{"compound": "Ti2Pt2GeSi", "space_group": "P-4m2", "method": "r2SCAN", "remark": "without LO-TO splitting", "maximum zone-center phonon frequency (no LO-TO splitting) [cm⁻¹]": 343}
{"compound": "Sc₅InN₆", "space_group": "P2/m, No. 10", "method": "WC", "calculated minimum direct band gap [eV]": 0.468}
{"compound": "TaNiSi₂", "space_group": "Pmn2₁, No. 31", "method": "PBE", "mean atomic volume [Å³/atom]": 13}
{"compound": "AlB2-type magnesium diboride", "space_group": "P6/mmm, No. 191", "method": "r2SCAN", "elastic constant C13 [GPa]": 37.21, "elastic constant C33 [GPa]": 275.5, "elastic constant C44 [GPa]": 74.58, "polycrystalline Poisson's ratio ν (Hill average)": 0.175, "polycrystalline longitudinal sound velocity [km/s]": 11.01, "transverse acoustic velocity vT in polycrystalline form [km/s]": 6.913, "observed": "Poisson's ratio = 0.183 (ceramic, resonant ultrasound spectroscopy)"}